First-principles data

monoclinic AlGaO3
functional: DFT (PBE)
calculated bandgap: 3.0 eV
experiment: AlGaO3 (alloy, R-3c): band gap = 6.45 eV (film, XPS energy-loss onset)

FeB [Pnma, no. 62], (001) face, 3.9 Å slab
functional: DFT-LDA
electron spin polarization in an energy window around EF: -22.76 %
highest spin magnetic moment among all atomic sites: 2.075 μB

Ge2BiSbTe5 [Cm, no. 8], (010) face, 12.1 Å slab
functional: LAK
electron affinity (EA): 3.9 eV

alpha-cristobalite SiO2 [P43212], neutral Si vacancy, 24-atom cell
functional: rSCAN
net spin magnetization integrated over the cell: 4 μB
highest spin magnetic moment among all atomic sites: 0.818 μB

In3P2As [I-4m2, no. 119], (100) face, 4.3 Å slab
functional: PBE+D3(BJ)
calculated minimum direct band gap: 1.618 eV

NiZnSe2 [R-3m, no. 166], biaxially strained by -1.6% in the (0001) plane ({111} in cubic notation)
functional: DFT (PBE)
lattice parameter a: 3.573 Å
c-axis length: 18.57 Å

Mg2SiO4 [Fd-3m], neutral Mg-on-Si antisite, 56-atom cell
functional: DFT (PBE)
net spin magnetization integrated over the cell: 2 μB
highest spin magnetic moment among all atomic sites: 0.221 μB

ordered NbS0.5Se1.5 [P3m1, no. 156]
functional: PBE+D3(BJ)
remark: doubtful
DOS within ~0.4 eV of EF: 0.696 states/eV per atom

Na2AgCuO4 [Pm, no. 6], +0.5% biaxial strain in the (100) plane, indexed on the ordered cell
functional: PBE+D3(BJ)
calculated widest DOS gap near the Fermi level EF: 0.508 eV
calculated gap between the highest occupied and lowest unoccupied levels: 0.508 eV

HfTiN [Pmn2_1, no. 31], (100) face, 4.7 Å slab
functional: PBE+rVV10L
DOS within ~0.2 eV of EF: 1.020 states/eV per atom

NiSi [Pmmn, no. 59], (001) face, 9.4 Å slab
functional: PW91
DOS within ~0.2 eV of EF: 0.303 states/eV per atom

alpha-NaS, (10-10) face, 17.6 Å slab
functional: PBE0@PBE
calculated bandgap: 2.2 eV

Cu4BiSb3S8 [Pm, no. 6]
functional: r2SCAN meta-GGA
remark: doubtful
conduction-band effective mass: 0.59 mₑ

CdZn3SO3 [Pm, no. 6]
functional: DFT (PBEsol)
volume: 15 Å³ per atom

3C-Ag, (111) face, 12.0 Å slab
functional: r2SCAN+rVV10
remark: doubtful: it includes the strain energy of another functional's geometry
specific surface energy: 1.2 J/m2
experiment: Ag (Fm-3m): mean surface energy = 1.14 J/m²

M-YNbO4, (010) face, 5.5 Å slab
functional: DFT (PBEsol)
electron affinity (EA): 3.1 eV

wurtzite InSb, (11-20) face, 9.4 Å slab
functional: MS2
electron affinity (EA): 3.8 eV
experiment: InSb (cubic, F-43m): electron affinity = 4.59 eV

cooperite (PtS), ε_biaxial = -1%, strain plane (001)
functional: revPBE
calculated widest DOS gap near the Fermi level EF: 0.544 eV
calculated gap between the highest occupied and lowest unoccupied levels: 0.544 eV
experiment: unstrained PtS (P42/mmc): optical gap = 0.8 eV (298 K)

Mg3Si2GeP6 [P31m, no. 157]
functional: r2SCAN meta-GGA
E_f: -0.3 eV atom⁻¹

LiPt [P-6m2, no. 187], neutral vacancy on the platinum sublattice (V_{Pt}), supercell size: 36 atoms
functional: PW91
remark: doubtful
DOS within ~0.4 eV of EF: 0.354 states/eV per atom

α-GeSe [Pnma, no. 62], atomically thin sheet, number of layers: 3
functional: DFT-LDA
electron affinity (EA): 3.9 eV
experiment: GeSe (Pnma): electron affinity = 4.27 eV (ionisation energy less the band gap)

wurtzite InP, (10-10) face, 10.9 Å slab
functional: revPBE+D3(BJ)
electron affinity (EA): 3.9 eV
experiment: InP (F-43m): electron affinity = 4.4 eV (300 K)

hexagonal Na3Sb [P63/mmc], (0001) surface, 14.2 Å film
functional: MACE-MPA-0 (machine-learned potential)
specific surface energy: 0.2 J/m2

In2GaAs2Sb [P3m1], neutral In vacancy (next to 3 As and 1 Sb), 24-atom cell
functional: revPBE
DOS within ~0.4 eV of EF: 0.346 states/eV per atom